trigonal Al₅InSb₆ in P31m, no. 157, (0001)-plane biaxial strain: +1%; DFT (LDA); computed E_gap 0.70 eV
monoclinic HfTiN₂ in C2/m, no. 12, (001)-plane biaxial strain: +2.4%; DFT (LDA); computed E_gap 0.00 eV
Pd2Co3 in R-3m, -0.8% biaxial strain in the (001) plane; DFT (LDA); computed E_gap 0.00 eV
tetragonal Y₃Si₆N₁₁ in P4bm, no. 100, under an applied pressure of 6 GPa; DFT (LDA); computed E_gap 2.93 eV
trigonal S in P3₁21, no. 152; DFT (LDA); computed E_gap 1.39 eV [expt.: S (Fddd): band gap 2.65 eV (298 K)]
monoclinic Mg₂Zn₂S₃Se in Pm, no. 6; DFT-HSE06; computed E_gap 3.10 eV
trigonal W₄SeTe₇ in P3m1, no. 156; rVV10; computed E_gap 0.58 eV
monoclinic HfZrTi₂S₈ in Pm, no. 6, (001)-plane biaxial strain: -3.6%; DFT-PBEsol; computed E_gap 0.27 eV
rhombohedral La₂FeAlO₆ in R3̄, no. 148, (0001)-plane biaxial strain: +1%; DFT-PBE; computed E_gap 0.45 eV
Sr2TiSnO6 in P4/mmm; PW91; computed E_gap 1.87 eV
monoclinic Ga₃AlN₄ in Pm, no. 6; DFT-PBEsol; computed E_gap 2.38 eV [expt.: Al0.25Ga0.75N (alloy): optical gap 4.2 eV (film, nanostructure, 10 K, approximate absorption edge, waveguide layer in GaN quantum dot heterostructure, photoluminescence excitation)]
Sn₃V₂O₈, two-dimensional crystal; HSEsol; computed E_gap 3.15 eV
orthorhombic CoAgSi₂ in Pmc2₁, no. 26, (100)-plane biaxial strain: -1%; DFT (LDA); computed E_gap 0.00 eV
monoclinic GeSi₂O₆ in C2, no. 5; SCAN; computed E_gap 5.16 eV
trigonal GaAl₂N₃ in P3̄m1, no. 164; DFT-HSE06; computed E_gap 3.67 eV [expt.: GaAl2N3 (alloy, P63mc): band gap 4.87 eV (film, optical transmittance and reflectance)]
filled skutterudite LaRu₄P₁₂; r2SCAN+D3(BJ)-ATM; computed E_gap 0.00 eV [expt.: band gap 0 eV (filled skutterudite, a metal, no gap)]